When AgZr2 (No. 63) is calculated with PET-OMAD-S (machine-learned potential), the average volume per atom is 20 Å³/atom. When AgZr2 (I4/mmm) is measured, the volume is 21.08 Å³/atom (diffraction).
We ran LDA on CaO6V2 (No. 12) (at p = 3 GPa) and found that its harmonic mean of the directional hole effective masses is 1.792 m0.
We ran r2SCAN on Pb3CdS4 (Pmmm) (+1% biaxial strain in the (001) plane) and found that its average volume per atom is 25 Å³/atom.
We ran PBE on ordered MgSn0.5Si0.5N2 (No. 5) (+1.2% (001) biaxial strain) and found that its harmonic mean of the directional hole effective masses is 4.280 m0, its energy relative to the unstrained structure is 2.839 meV per atom and its mean in-plane stress σ∥ (positive = tensile) is 3.108 GPa.
When SSe7SnZr3 (No. 156) is calculated with GFN1-xTB (tight binding) (remark: doubtful: it relaxed to a cell whose proportions differ from the given one's by over 8%; without LO-TO splitting), the highest phonon wavenumber at q = 0 (without LO–TO splitting) is 264 cm-1.
We ran PBE on NbO4Sc (No. 115) and found that its calculated energy band gap is 1.9 eV. In the lab, NbO4Sc (monoclinic wolframite-type, P2/c) shows a band gap of 4.8 eV (powder, UV-vis diffuse reflectance).
When SnGe3O8 (Pmmm) (-3% biaxial strain in the (001) plane) is calculated with PBE, the a-axis lattice constant is 2.905 angstrom, the unit-cell edge length b is 6.266 angstrom, the c-axis length is 6.564 angstrom, the volumetric mass density is 6.457 g/cm³, the average nearest-neighbor distance is 1.883 angstrom and the shortest bond length from Ge to its first coordination sphere is 1.814 angstrom.
We ran PBE on ordered Sn0.5Si0.5O2 (No. 216) and found that its average volume per atom is 23 Å³/atom.
When a nanosheet of AlAs2B is calculated with LDA, the minimum optical phonon frequency ω_min at the Γ point (imaginary modes negative) is -94.11 cm-1.
When BaCOSn (No. 156) (at p = 1 GPa) is calculated with LDA (remark: doubtful: the gap is so narrow that the bands may be crossed or inverted), the calculated energy band gap is 0.1 eV.
When AuBr4Li3 (No. 139) is calculated with PET-MAD-S 1.6 (machine-learned potential), the second-order elastic constant C44 is 10.16 GPa, the Poisson's ratio (Voigt–Reuss–Hill average) is 0.319, the longitudinal wave speed cL in a polycrystal is 3.188 km/s, the transverse wave speed cT in a polycrystalline solid is 1.643 km/s and the Debye temperature from elastic constants is 195.1 K.
When ordered Hf0.5Zr0.5O2 (No. 115) (+2.4% (001) biaxial strain) is calculated with HSE06@PBE, the calculated energy band gap is 5.8 eV.
When O2Ti (No. 181) (-3% biaxial strain parallel to (0001), zero out-of-plane strain) is calculated with PBEsol (remark: doubtful), the harmonic mean of the directional hole effective masses is 1.938 m0. As measured, unstrained O2Ti (anatase, I41/amd) has a hole mass of 0.8 m_e (298 K).
When GeO3Ti (No. 148) is calculated with rev-vdW-DF2, the harmonic mean of the directional hole effective masses is 0.625 m0.
When Ge2NiPd2Pt (No. 187) is calculated with r2SCAN, the D(E) averaged from about 0.2 eV below to about 0.2 eV above EF is 0.461 states/eV per atom.
We ran PBEsol on Ta5V5N12 (P321) and found that its a-axis lattice constant is 5.021 angstrom, its c-axis length is 9.979 angstrom, its volumetric mass density is 10.12 g/cm³ and its average nearest-neighbor distance is 2.050 angstrom.
We ran LDA on AgNa3O (No. 221) (-2.4% biaxial strain parallel to (001), zero out-of-plane strain) and found that its minimum optical phonon frequency ω_min at the Γ point (imaginary modes negative) is 94.93 cm-1.
When ordered Li3P0.5As0.5 (No. 187) (+1.5% (10-10) biaxial strain) is calculated with SCAN, the harmonic mean of the directional hole effective masses is 0.533 m0, the energy relative to the unstrained structure is 2.032 meV per atom and the mean in-plane stress σ∥ (positive = tensile) is 1.415 GPa.
When C2Li2MgO6 (No. 148) is calculated with PBEsol (remark: doubtful), the CBM effective mass is 1.84 m0.
When O5TiW (No. 31) is calculated with PBE, the volumetric mass density is 5.463 g/cm³, the average nearest-neighbor distance is 1.817 angstrom, the a-axis lattice constant is 3.814 angstrom, the unit-cell edge length b is 3.913 angstrom, the c-axis length is 12.70 angstrom and the average Ti-site bond length (5 nearest neighbors) is 1.981 angstrom.
When ordered Sc0.5Al0.5N (No. 12) (+0.8% (010) biaxial strain) is calculated with PBEsol, the calculated energy band gap is 0.7 eV.
When O4TaY (No. 115) is calculated with PBE, the calculated smallest valence-to-conduction band gap at the same k-point is 2.911 eV. When O4TaY (C2/c) is measured, the band gap is 5.0 eV (transmittance).
When Ga3P2Sb (No. 156) (-1% (0001) biaxial strain) is calculated with r2SCAN, the strain perpendicular to the (0001) plane is 0.433 %.
We ran vdW-DF-cx on Mg7Li (P-6m2) and found that its average volume per atom is 22 Å³/atom.
When AlCu2O4Sc (No. 12) (constrained to the Cu2InAlO4 lattice) is calculated with PBEsol, the CBM effective mass is 0.66 m0.
When CoCuFePd (No. 47) (+3% (001) biaxial strain) is calculated with PBE, the calculated energy band gap is 0.0 eV.
When Ca2NaNb3O10 (No. 123) is calculated with MACE-MPA-0 (machine-learned potential), the average volume per atom is 15 Å³/atom.
We ran PBE on CuZn5O6 (Cm) and found that its volumetric mass density is 5.455 g/cm³, its average nearest-neighbor distance is 1.990 angstrom, its a-axis lattice constant is 12.05 angstrom, its unit-cell edge length b is 3.282 angstrom, its c-axis length is 7.752 angstrom and its angle β between the conventional lattice vectors a and c is 104.9 degrees.
We ran PET-OMat-S (machine-learned potential) on Fe3In2 (No. 166) and found that its minimum optical phonon frequency ω_min at the Γ point (imaginary modes negative) is 73.74 cm-1.
We ran PBE on As2Ni2Sm (No. 129) and found that its average volume per atom is 17 Å³/atom.
When ordered Hg0.5Mg0.5S (No. 156) is calculated with MACE-MPA-0 (machine-learned potential), the minimum optical phonon frequency ω_min at the Γ point (imaginary modes negative) is 48.85 cm-1.
When Cl2ILi (No. 166) (at p = 4.5 GPa) is calculated with PBE+D4, the average volume per atom is 25 Å³/atom.